Computed values

compound & symmetry & case & theory & result & expt. \\
\hline
CdZn2BeTe4 (cadmium zinc beryllium telluride) & P-4m2, No. 115 & - & r2SCAN with spin-orbit coupling & linear coefficient of the conduction edge's spin splitting in r2SCAN 0.12 eV Å; share of Rashba's pattern in the conduction edge's spins in r2SCAN 0.00 %; share of the conduction edge's spins on one axis in r2SCAN 50 %; overall share of the conduction edge's spins on one axis in r2SCAN 50 %; valley splitting of the valence edge in r2SCAN 0.000 meV & - \\
palmierite-type Ba3Nb2O8 & R-3m, No. 166 & - & HSE & theoretical band gap 6.1 eV & - \\
LaGaGeO5(100) surface & C2/c, No. 15 & - & r²SCAN & ionization potential 6.7 eV & - \\
Nb2PdTe6 (niobium palladium telluride) & C2/m, No. 12 & (40-3) face & r2SCAN+rVV10 & surface energy 0.3 J/m² & - \\
AgRh2Ir3Sb4Te8 & P-3, No. 147 & - & r2SCAN+rVV10 & density 9.61 g/cm³; energy above competing phases 46 meV/atom; cohesive energy 4.21 eV/atom; states at Fermi level 0.11 per eV per atom & - \\
BeVF4 (beryllium vanadium fluoride) & Cmcm, No. 63 & - & r2SCAN+rVV10, with HSE06's ε∞ & static dielectric constant 4 & - \\
Zn2PdPt2O8 (zinc palladium platinum oxide) & C2/m, No. 12 & - & r²SCAN & net magnetic moment 0.0 μB per atom & - \\
Mg7MnO6(AsO4)2 & P3, No. 143 & - & r2SCAN+U+rVV10 & volume 11 Å³ per atom & - \\
K2GeSb2 & Ibam, No. 72 & - & r2SCAN+rVV10 & formation energy -0.4 eV per atom & - \\
LiTi4Ru6SnSb3 & R3m, No. 160 & - & r2SCAN+rVV10, without spin-orbit coupling, over all directions & mean electron effective mass 0.97 electron masses & - \\
ZnAl2Zr7N11 (zinc aluminum zirconium nitride) & Pm, No. 6 & - & r²SCAN & volume 12 Å³ per atom & - \\
murdochite-type Mg6MnO8(100) surface & - & - & r²SCAN & surface energy 1.1 J/m² & - \\
MgHf(BO3)2 & R-3, No. 148 & - & HSE & theoretical least direct gap 6.97 eV & - \\
Bi8Zr3Ti5O28 (bismuth zirconium titanium oxide) & P1, No. 1 & - & r2SCAN, on the structure from HSE06 & electronic permittivity in r2SCAN 5.66 & - \\
SrCaTa4Si8O28 & P1, No. 1 & - & r²SCAN & formation energy -3.1 eV per atom & - \\
Ba2Si5N8 & Pmn21 & temperature: 300 & r²SCAN & share of the heat-carrying phonons' scattering that is by four-phonon collisions at 300 K by the Boltzmann equation in r2SCAN 3.4 %; free path beyond which half of the heat is carried at 300 K by the Boltzmann equation in r2SCAN 89.4 nm & - \\
SiSe4 & P-4 & - & r2SCAN+rVV10 & density 4.35 g/cm³; energy above competing phases 138 meV/atom; cohesive energy 3.29 eV/atom & - \\
intermetallic MnPd7 & P-6m2, No. 187 & - & r²SCAN & formation energy -0.2 eV per atom & - \\
AlN (aluminum nitride) & F-43m, No. 216 & temperature: 300, grain: 20 & r²SCAN & lattice thermal conductivity along c at 300 K by the Boltzmann equation in r2SCAN 312.83 W/(m K) & AlN (P63mc): thermal conductivity 285 W/(m K) (295 K) \\
Zr4C3Cl2 & P-3m1, No. 164 & gap: HSE06, wavelength: 193, period: 100, width: 30, height: 150 & Meep, on r2SCAN & wire-grid extinction ratio at 193 nm 36.6 dB; wire-grid transmittance at 193 nm 27 % & - \\
LaInW2O8 (lanthanum indium tungsten oxide) & I-4, No. 82 & - & an independent-particle absorption spectrum (r2SCAN, shifted to HSE06's gap) & theoretical height of the onset of absorption above the band gap 0.20 eV; birefringence at 589 nm 0.109; refractive index at 589 nm 2.32 & - \\
MgTa2O4 (magnesium tantalum oxide) & Pnnm, No. 58 & temperature: 300, grain: 20 & HSE & lattice thermal conductivity along c at 300 K by the Boltzmann equation in HSE06 54.94 W/(m K) & - \\
SnSb2F12 & Pa-3 & - & HSE06+D3 & volume 15 Å³ per atom & - \\
CaMgBeSb2 (calcium magnesium beryllium antimonide) & P3m1, No. 156 & temperature: 300, grain: 50 & Boltzmann equation in PET-MAD, on a structure that the potential relaxed and DFT didn't & share of the lattice thermal conductivity that is tunnelling between modes at 300 K by the Boltzmann equation in a learned potential 3.16 %; share of the heat-carrying phonons' scattering that is by four-phonon collisions at 300 K by the Boltzmann equation in a learned potential 8.3 %; free path beyond which half of the heat is carried at 300 K by the Boltzmann equation in a learned potential 39.9 nm; lattice thermal conductivity along a at 300 K by the Boltzmann equation in a learned potential 3.35 W/(m K); lattice thermal conductivity along b at 300 K by the Boltzmann equation in a learned potential 3.35 W/(m K); lattice thermal conductivity along c at 300 K by the Boltzmann equation in a learned potential 2.94 W/(m K) & - \\